DFT results

r²SCAN predicts that ScCu2Zn (P4/mmm) has an elastic Debye temperature of 343.2 K. MACE-MPA-0 (machine-learned potential) gives In4GaB2As7 (Imm2) an elastic Debye temperature of 246.1 K. r²SCAN gives L10 TiRh an elastic Debye temperature of 343.3 K. When TiRh (phase not stated) is measured, the Debye temperature is 383 K (calorimetric). HISS gives Sr2AsBr (R-3m) (on the lattice of Sr2AsCl) an elastic Debye temperature of 239.1 K. GGA-PBEsol predicts that Cd2Zn3S2Se3 (Imm2) has an elastic Debye temperature of 247.1 K. r²SCAN predicts that Nb2NiAs (P21/m) has an elastic Debye temperature of 442.4 K. PET-MAD-S 1.6 (machine-learned potential) predicts that InAl4P2As3 (Imm2) has an elastic Debye temperature of 380.4 K. PET-MAD-S 1.6 (machine-learned potential) gives CaHgGe (P63mc) an elastic Debye temperature of 227.6 K. GGA-PBEsol gives NaCd2GaO4 (I-42m) an elastic Debye temperature of 270.2 K. MACE-MPA-0 (machine-learned potential) predicts that Sr2Au2Bi (P4/mbm) has an elastic Debye temperature of 147.1 K. HSE predicts that IrGe (Pnma) has an elastic Debye temperature of 274.8 K. In experiments on IrGe (Pnma), the Debye temperature is 158 K (orthorhombic MnP-type, ceramic, calorimetric, low-temperature specific heat fit below 6 K). vdW-DF-cx gives rock-salt HgS (Fm-3m) an elastic Debye temperature of 213.3 K. In experiments on HgS (phase not stated), the Debye temperature is 152 K (calorimetric, extrapolated to 0 K).